| compound | space group | case | observed | method | result |
|---|---|---|---|---|---|
| tetragonal Ga2SSe2 | I41md | - | - | PBEsol | calculated energy gap 1.8 eV |
| t-lanthanum orthoniobate | - | biaxially strained by +1.6% in the (001) plane | unstrained LaNbO4 (C2/c): volume 13.95 Å³/atom (diffraction) | r²SCAN | volume 14 Å^3/atom |
| cubic Au3Si | Pm-3m | - | - | vdW-DF-C09 | density of electronic states g(E) within roughly 0.2 eV on either side of the Fermi level 0.352 states/eV per atom; avg. Fermi velocity vF 8.416 10⁵ m/s |
| SnHfSi2O7 | C2 | - | - | PBEsol | formation energy -2.7 eV/atom |
| Au2AgAl | Immm | - | - | HSE06 | volume 17 Å^3/atom |
| orthorhombic dicalcium cuprate | Immm | +1% [001] uniaxial strain | - | PBEsol | density of electronic states g(E) within roughly 0.2 eV on either side of the Fermi level 0.119 states/eV per atom; E(ε) − E(0) 0.787 meV per atom; uniaxial normal stress (compression negative) 2.088 GPa |
| Ba4PoTe3 | Pm-3m | +2.4% biaxial strain in the (001) plane | - | PBEsol | volume 44 Å^3/atom |
| RaAlInTe4 | I222 | +1.2% uniaxial strain along [100] | - | HSE06 | calculated minimum direct band gap 2.237 eV; E(ε) − E(0) 0.815 meV per atom; uniaxial normal stress (compression negative) 0.554 GPa |
| hexagonal KInO2 | P63/mmc | - | - | SevenNet-0 (machine-learned potential) | formation energy -1.6 eV/atom |
| orthorhombic Ga2AlNP2 | Imm2 | 2 GPa | - | HSE06 | calculated minimum direct band gap 1.227 eV |
| MgPb3O4 | P-43m | - | - | GAM | formation energy -1.1 eV/atom |
| Ca2AgSi | Fm-3m | - | - | HSE12s | calculated energy gap 0.0 eV |